Computed values

wurtzite AlN in P63mc, +2% biaxial strain in the (0001) plane
functional: DFT-r2SCAN
volume: 11 Å³ per atom
expt.: unstrained AlN (P63mc): volume = 10.43 Å³/atom (diffraction)

BiAgO₂ in R3̄m
functional: DFT-r2SCAN
remark: doubtful: it includes the strain energy of another functional's geometry
energy relative to the P4mm structure: -146.9 meV/atom

PaNa₃F₈ in I4/mmm, [001] axis strained uniaxially by +2.4%
functional: r²SCANh
theoretical smallest direct gap: 6.044 eV

A-type Y₂O₃ in P3̄m1, at 3 gigapascals
functional: DFT-PBE
volume: 13 Å³ per atom
expt.: Y2O3 (Ia-3) at ambient pressure: volume = 14.91 Å³/atom (diffraction)

ZnBiF6 in R-3, +1.2% uniaxial strain along [0001]
functional: DFT-PBE
density of states within about 0.2 eV of the Fermi level: 0.271 states/eV per atom
energy relative to the unstrained cell: 0.268 meV/atom
uniaxial stress, positive in tension: 0.379 GPa

NiPt₂Fe in P6̄m2
functional: DFT-PBEsol
mean Fermi velocity: 3.052 10⁵ m/s
spin polarisation near the Fermi level: -58.28 %
largest spin moment on one atom: 2.834 μB
Drude plasma energy (mean over directions): 5.760 eV
Drude plasma energy (in the basal plane): 6.633 eV
Drude plasma energy (along c): 3.396 eV

Hf₂PbBaO₆ in P4/mmm
functional: LDA+U
remark: doubtful
hole mass (harmonic mean over directions): 1.504 m_e

HgPbSe₂, isolated sheet, -0.75% in-plane biaxial strain
functional: WC
hole mass (harmonic mean over directions): 0.092 m_e